Simulation summary

formula, space group, experimental value, theory, result
tetragonal WSi2, I4/mmm, "a = 3.211, c = 7.829 Å (C11, tetragonal)", AM05, a 3.193 angstrom; cell parameter along the c axis 7.805 angstrom
lacunar spinel AlS8V4, "F-43m, No. 216", "a = 9.688 Å (single crystal, single-crystal X-ray diffraction)", r2SCAN+D3, a 9.633 angstrom
pyrite-type OsS2, -, "a = 5.62 Å (erlichmanite, approximate value)", BLYP, a 5.778 angstrom
Li2BeF4, R-3, "a = 13.281, c = 8.888 Å (X-ray diffraction)", r2SCAN+D4, a 13.222 angstrom; cell parameter along the c axis 8.839 angstrom
CoSb3 skutterudite, -, "a = 9.034 Å (skutterudite, 298 K)", r2SCAN meta-GGA, a 9.056 angstrom
ClFeO, "Pmmn, No. 59", a = 3.79 Å (on the paper's own axes), rVV10, a 3.405 angstrom; b 3.669 angstrom; cell parameter along the c axis 7.790 angstrom
BIn2O12P3, "P6_3/m, No. 176", "a = 8.17, c = 7.737 Å (293 K, diffraction)", revPBE+D3, a 8.204 angstrom; cell parameter along the c axis 7.859 angstrom
Ba2BiInSe5, "Cmc2_1, No. 36", "a = 4.328, b = 19.117, c = 13.181 Å (293 K, diffraction, on the paper's own axes)", revTPSS, a 4.342 angstrom; b 19.203 angstrom; cell parameter along the c axis 13.180 angstrom
IrSnZr, "P-62c, No. 190", "a = 7.321, c = 7.322 Å (single crystal, single-crystal X-ray diffraction)", r2SCAN0, a 7.303 angstrom; cell parameter along the c axis 7.354 angstrom
LaVI5O16, P21/c, -, DFT-LDA, a 7.235 angstrom; b 17.660 angstrom; cell parameter along the c axis 12.314 angstrom; β 124.31 deg
kesterite Cu2ZnGeS4, I-4, "a = 5.342, c = 10.51 Å (X-ray diffraction)", PBE+D3, a 5.288 angstrom; cell parameter along the c axis 10.509 angstrom
marcasite-type P2Ru, "Pnnm, No. 58", "a = 5.117, b = 5.891, c = 2.871 Å (diffraction, on the paper's own axes)", DFT-LDA, a 5.077 angstrom; b 5.839 angstrom; cell parameter along the c axis 2.850 angstrom
GeLi2Zn, "F-43m, No. 216", a = 6.14 Å, AM05, a 6.079 angstrom
K2Hg(CN)4, Fd-3m, "a = 12.79 Å (H1_1 (spinel type), diffraction)", r2SCAN+D4, a 12.775 angstrom
type-II clathrate Na3Si17, -, "a = 14.717 Å (single crystal, X-ray diffraction from)", DFT (PBE), a 14.785 angstrom
double perovskite AlCa2NbO6, -, "a = 5.377, b = 5.416 Å (295 K, neutron powder diffraction, on the paper's own axes)", r2SCAN0, a 5.333 angstrom; b 5.392 angstrom; cell parameter along the c axis 9.248 angstrom; β 125.09 deg